{"compound": "C5Si", "space_group": "P3m1", "method": "PBEsol", "atomic volume [Å³/atom]": 7.2}
{"compound": "SnSiO4", "space_group": "Pmmm", "system": "at 20 GPa", "method": "r2SCAN", "atomic volume [Å³/atom]": 9.4}
{"compound": "ZnSnO3", "space_group": "C2/m", "method": "PBEsol", "atomic volume [Å³/atom]": 12.3}
{"compound": "In4AsN3", "space_group": "P-43m", "system": "+0.75% uniaxial strain along [001]", "method": "PBE", "atomic volume [Å³/atom]": 18.9}
{"compound": "CaH2GeO4", "space_group": "I-42d", "method": "LDA", "atomic volume [Å³/atom]": 9.9}
{"compound": "KNa2LiO2", "space_group": "I4mm", "method": "PBEsol", "atomic volume [Å³/atom]": 16.3}
{"compound": "In3AsSb2", "space_group": "I-4m2", "method": "WC", "atomic volume [Å³/atom]": 32.2}
{"compound": "carborundum", "space_group": "P3m1", "system": "+1.5% biaxial strain in the (0001) plane", "method": "GFN1-xTB (tight binding)", "atomic volume [Å³/atom]": 11.6, "experiment": "unstrained SiC (R3m): volume = 10.33 Å³/atom (diffraction)"}
{"compound": "Ga6N5As", "space_group": "R32", "method": "rVV10", "atomic volume [Å³/atom]": 16.4}
{"compound": "YTlBr4", "space_group": "Cmmm", "system": "+1.5% uniaxial strain along [001]", "method": "LDA", "atomic volume [Å³/atom]": 35.4}
{"compound": "In4AlP2Sb3", "space_group": "Imm2", "system": "-0.5% biaxial strain in the (001) plane", "method": "r2SCAN", "atomic volume [Å³/atom]": 29.8}
{"compound": "MnCoF4", "space_group": "Cmm2", "method": "MACE-MPA-0 (machine-learned potential)", "atomic volume [Å³/atom]": 13.3}
{"compound": "Pb2BiTaO6", "space_group": "R-3", "method": "SevenNet-0 (machine-learned potential)", "atomic volume [Å³/atom]": 15.6}
{"compound": "SiGeO4", "space_group": "Pmn21", "method": "PBEsol", "atomic volume [Å³/atom]": 8.6}
{"compound": "titanium(III) orthophosphate", "space_group": "Cmcm", "method": "r2SCAN", "atomic volume [Å³/atom]": 10.7, "experiment": "volume = 11.09 Å³/atom (diffraction)"}
{"compound": "Cd4SSeTe2", "space_group": "Pm", "system": "+0.5% uniaxial strain along [010]", "method": "Stillinger-Weber (force field)", "atomic volume [Å³/atom]": 30.0}
{"compound": "cristobalite-like boron orthophosphate", "system": "+1.6% biaxial strain in the (001) plane", "method": "PBEsol", "atomic volume [Å³/atom]": 10.9, "experiment": "unstrained BPO4 (I-4): volume = 10.38 Å³/atom (diffraction)"}
{"compound": "MgHgSe2", "space_group": "P3m1", "method": "PET-MAD-S 1.6 (machine-learned potential)", "atomic volume [Å³/atom]": 28.1}
{"compound": "ZrTiSi4", "space_group": "C2/m", "system": "-1.6% biaxial strain in the (100) plane", "method": "PET-MAD-S 1.6 (machine-learned potential)", "atomic volume [Å³/atom]": 15.2}
{"compound": "Cs2Sn2Cl3I3", "space_group": "P-4m2", "method": "PET-OMAD-S (machine-learned potential)", "atomic volume [Å³/atom]": 40.0}
{"compound": "Ga3AlP4", "space_group": "R3m", "system": "at 6 GPa", "method": "PET-OMat-S (machine-learned potential)", "atomic volume [Å³/atom]": 19.5}
{"compound": "bcc elemental lead", "method": "PET-OMat-S (machine-learned potential)", "atomic volume [Å³/atom]": 31.6, "experiment": "Pb (Fm-3m): volume = 30.33 Å³/atom (diffraction)"}
{"compound": "corundum-type diindium trioxide", "method": "LDA", "atomic volume [Å³/atom]": 12.4, "experiment": "volume = 12.61 Å³/atom (diffraction)"}
{"compound": "Ca2ZnO3", "space_group": "Immm", "system": "+1.2% biaxial strain in the (001) plane", "method": "rigid-ion Morse (force field)", "atomic volume [Å³/atom]": 12.4}